Computed values

compound	symmetry	system	functional	calculated bandgap energy [eV]	measured
Rh3Zn	Imm2	+0.75% biaxial strain in the (100) plane	DFT-r2SCAN	0.00	-
NbSSe	#156	with the lattice vectors of MoSSe	HSE06+D3(BJ)	0.00	-
CsBaP	#129	-	DFT-HSE06	1.59	-
RbPbBi	#186	under biaxial strain of +2% in the (112̄0) plane	GW (G₀W₀@HSE06)	0.49	-
CaPdAg	#74	-	DFT-PBEsol	0.00	-
tetragonal SiS2	I-42d	+2.4% shear strain between [110] and [001]	DFT-HSE06	4.28	-
Cs₂NiF₅	#123	-	DFT-HSE06	3.69	-
Li₂CuPS₄	#121	-	DFT-r2SCAN	1.95	-
CuCd₂InSe₄	#121	-	HSE12s	1.21	CuCd2InSe4 (alloy, F-43m): band gap = 1.05 eV
TaVMn	#74	-	PBEsol+DMFT	0.00	-
MgPSe₃	#148	-	r2SCAN+D3(BJ)	2.47	-
Mg₂Pb₅S₅Se₂	#8	-	DFT (LDA)	0.50	-
BaOsF₆	#148	-	DFT-HSE06	2.18	-
LaAgSbF	P4/nmm	-1% uniaxial strain along [001]	DFT-PBEsol	0.00	-
In5N2Sb3	Imm2	+1.6% uniaxial strain along [010]	DFT-r2SCAN	0.00	-
In₃Ga₂As₃Sb₂	#119	-2.4% uniaxial deformation along [100]	r2SCAN+D3(BJ)	0.00	-
In₄Ga₂P₅As	#156	+1.5% uniaxial deformation along [11̄00]	DFT-HSE06	0.83	-
GdTlS₂	#166	-	DFT-PBEsol	0.72	-
Mg2PbF6	P-31m	-	DD-RSH-CAM	9.40	-
HfZrTi2S4Se4	C2/m	-	r2SCAN+rVV10	0.00	-
C₄H₈N₁₀O₈	#2	at a pressure of 1.5 GPa	HSE06+D3(BJ)	3.67	-
In₂AlP₂As	#156	-	DFT-HSE06	1.39	-
In₂BiSe	#166	-	r2SCAN+D4	0.00	-
MgGa₂GeO₆	#146	with the lattice vectors of MgGa₂SnO₆	r2SCAN0	5.28	-
Cs₂SiH₆	#225	-2% uniaxial deformation along [001]	DFT-HSE06	3.41	-
TiMo	#59	-	DFT-r2SCAN	0.00	-
TiMoS₂Se₂	#156	-1.5% uniaxial deformation along [112̄0]	HSE06+D3(BJ)	0.00	-
Pb4Cd4S7Se	P3m1	-	MVS	1.23	-
WRhCoCu	F-43m	-	SCAN	0.00	-
AsInO3	Pnma	-	GAM	2.01	-
SbSe₂	#12	-	HSE06+D3(BJ)	1.20	-
CuCr2Se4	Fd-3m	-2.25% uniaxial strain along [111]	LAK	0.00	unstrained CuCr2Se4 (spinel, Fd-3m): band gap = 0 eV (metallic, no gap)